First-principles data

| Formula | Space group | Case | Theory | Result | experiment |
|---|---|---|---|---|---|
| TiPtNi2Si4 | No. 6 | [001] axis strained uniaxially by -1% | r²SCAN | DOS within ~0.2 eV of EF 0.503 states/eV per atom; strain energy 0.598 meV per atom; axial stress under uniaxial loading (tensile positive) -1.321 GPa | - |
| TaCo4Ge5 | No. 123 | - | r2SCAN+rVV10 | DOS within ~0.2 eV of EF 0.356 states/eV per atom; spin polarization near the Fermi level 3.67 %; largest single-site spin moment (m_max) 1.001 μ_B | - |
| carbon dioxide (CO2) | No. 136 | pressure: 4 GPa | LAK | median of the optical transition energies 10.33 eV | - |
| monostrontium ruthenate (SrRuO3) | No. 74 | (010) biaxial strain, ε = -2% | PET-OMat-S (machine-learned potential) | V/N 12.1 Å³ per atom | unstrained SrRuO3 (Pnma): volume 12.08 Å³/atom (diffraction) |
| Cs2BaSrTe2F2 | P4mm | at 4.5 GPa | HSE | relative change in volume ΔV/V0 -12.60 % | - |
| Ca2LaPt2PdSn3 | No. 38 | - | GGA-PBEsol | E_f -0.94 eV/atom | - |
| Cs2HfF4I2 | No. 139 | - | GGA-PBEsol | E_f -2.82 eV/atom | - |
| Nb6MoPd | I4/mmm | - | MACE-MPA-0 (machine-learned potential) | V/N 17.4 Å³ per atom | - |
| Ba2LaRuO6 | No. 148 | [0001] axis strained uniaxially by +2% | MGGAC | total magnetic moment per atom 0.30 μ_B/atom | - |
| Cr4Sn | No. 87 | - | HSE | frequency of the lowest Γ-point optical mode (negative values denote imaginary frequencies) 190.3 cm^-1 | - |
| Ag3AsSe3 | No. 161 | (0001) biaxial strain, ε = +1.5% | GGA-PBEsol | V/N 22.4 Å³ per atom | unstrained Ag3AsSe3 (R3c): volume 23.06 Å³/atom (diffraction) |
| BaMgAl3 | No. 119 | - | HSE | C33 91.50 GPa; C44 49.05 GPa; νH 0.186; longitudinal sound speed in the polycrystalline material 5.517 km/s; aggregate shear-wave velocity VS 3.426 km/s; θD from the mean sound velocity 384.2 K | - |
| TiWInC | P63mc | - | r²SCAN | volumetric mass density 10.21 g cm⁻³; average nearest-neighbour interatomic distance 2.326 angstrom; lattice parameter a 3.093 angstrom; unit cell dimension c 14.07 angstrom; mean distance d_avg of the 3 nearest atoms from the W site 2.129 angstrom | - |
| ordered W0.5Mo0.5Te2 | No. 38 | - | PBEsol+DMFT | largest lasting magnetic moment of any d shell in the paramagnetic regime 0.000 μ_B; largest instantaneous d-shell magnetic moment 1.780 μ_B | - |
| Ti2TaRh | No. 40 | - | r²SCAN | E_f -0.42 eV/atom | - |
| Hf2V7C6 | No. 1 | lattice fixed to that of Hf2Nb7C6 | r²SCAN | average nearest-neighbour interatomic distance 2.073 angstrom; V-site bond distance averaged over the first neighbor shell 2.153 angstrom | - |
| HgZn5S4Te2 | No. 146 | - | PET-OMat-S (machine-learned potential) | C44 19.53 GPa; νH 0.309; longitudinal sound speed in the polycrystalline material 4.083 km/s; aggregate shear-wave velocity VS 2.147 km/s; θD from the mean sound velocity 247.0 K | - |
| Si2H2Cl4 | No. 14 | pressure: 4 GPa | r2SCAN+rVV10 | longest Cl–neighbour distance in the first coordination sphere 2.041 angstrom; relative change in volume ΔV/V0 -19.84 % | - |
| SnSb | R3m | - | optB88-vdW | DOS within ~0.2 eV of EF 0.138 states/eV per atom | - |
| ordered Ga0.625Al0.375As | No. 160 | [11-20] axis strained uniaxially by +1% | EV93 | mh* (harmonic average over directions) 0.205 m_e | - |
| La3FeO6 | No. 36 | ferromagnetically ordered | WC | total magnetic moment per atom 0.50 μ_B/atom | - |
| Cr2SnC | R3m | - | r2SCAN+rVV10 | V/N 13.4 Å³ per atom | - |
| C16H14IN3O2 | No. 1 | - | r2SCAN+D3(BJ) | V/N 10.4 Å³ per atom | volume 10.90 Å³/atom (293 K, diffraction) |
| ferric antimonate (FeSbO4) | No. 109 | (001) biaxial strain, ε = -1.2% | HSE | calculated minimum direct band gap 3.244 eV; strain energy 3.542 meV per atom; mean in-plane stress σ∥ (positive = tensile) -4.373 GPa | - |